First-principles data

CoSnCl6 (space group R-3) by r²SCAN -> D_calc 3.557 g/cm3, nearest-neighbor distance averaged over all atoms 2.442 Å, unit-cell edge length a 6.159 Å, c lattice constant 16.64 Å, avg. NN distance at the Cl site (2 neighbors) 2.453 Å
LaPt5 (space group P6/mmm) by r²SCAN -> D_calc 16.49 g/cm3, nearest-neighbor distance averaged over all atoms 2.774 Å, unit-cell edge length a 5.422 Å, c lattice constant 4.407 Å, avg. NN distance at the La site (6 neighbors) 3.130 Å; vs experimental value: a = 5.393, c = 4.381 Å (polycrystal, X-ray diffraction)